{"compound": "CsSbSeTe", "space_group": "R3m", "method": "PET-OMAD-S (machine-learned potential)", "remark": "without LO-TO splitting", "top optical phonon [cm-1]": 162}
{"compound": "GaFe", "space_group": "No. 221", "lab value": "GaFe (R-3m): volume = 13.33 Å³/atom (diffraction)", "method": "GAM", "volume [Å³/atom]": 13.0}